DFT results

HSE06 predicts that Cr3Te4 [C2/m] (spins ferromagnetic) has a largest spin moment on one atom of 3.537 μB. When Cr3Te4 (monoclinic, C2/m) is measured, the ordered moment is 2.68 μB (single crystal, for Cr, 3 K, field-dependent magnetization M(H)).
rev-vdW-DF2 gives Cu2OF2 [C2/m] (on the lattice of Sn2OF2) a largest spin moment on one atom of 0.649 μB.
PBE+U gives CsMn2O3 [R-3m] a largest spin moment on one atom of 4.610 μB.
r2SCAN predicts that Fe2V2O7 [Fdd2] has a largest spin moment on one atom of 3.670 μB.
PBE+U gives Rb2MnCu3F10 [P-1] a largest spin moment on one atom of 4.590 μB.
LDA predicts that Li2VCrO4 [C2/m] (+3% uniaxial strain along [001]) has a largest spin moment on one atom of 2.196 μB.
PBE predicts that YCrO3 [Pnma] (remark: not the ground state) has a largest spin moment on one atom of 2.759 μB. When YCrO3 (Pnma) is measured, the ordered moment is 2.45 μB (for Cr, at 12 K, by neutron diffraction, on a powder).
LDA predicts that spinel Sc2MnSe4 has a largest spin moment on one atom of 4.628 μB. Measurements on Sc2MnSe4 (Fd-3m) find an ordered moment of 3.57 μB (for Mn, 1.25 K, neutron powder diffraction).
r2SCAN predicts that Ce2Zn17 [R-3m] has a largest spin moment on one atom of 0.842 μB.
PBE+U gives HfVO4 [I41md] a largest spin moment on one atom of 1.013 μB.
PBEsol predicts that Na4Mn4PAs3 [P4mm] has a largest spin moment on one atom of 3.285 μB.
PBE predicts that TiMnRh6 [P63/mmc] has a largest spin moment on one atom of 2.930 μB.
PBE+U gives CsMgGdS3 [Cmcm] a largest spin moment on one atom of 6.860 μB.
rev-vdW-DF2 gives FeCl2 [C2/m] (+0.5% uniaxial strain along [010]) (remark: not the ground state) a largest spin moment on one atom of 3.444 μB. In experiments on unstrained FeCl2 (hexagonal, R-3m), the ordered moment is 4.4 μB (for Fe, neutron diffraction).
LDA predicts that MnNi [Amm2] (+1% uniaxial strain along [010]) has a largest spin moment on one atom of 2.332 μB, an energy relative to the unstrained cell of 0.652 meV/atom and a uniaxial stress, positive in tension of 1.623 GPa.
PBEsol gives Fe3Si [Pm-3m] a largest spin moment on one atom of 2.026 μB. As measured, Fe3Si (DO3 ordered, Fm-3m) has an ordered moment of 1.35 μB (for Fe, polarized neutron diffraction).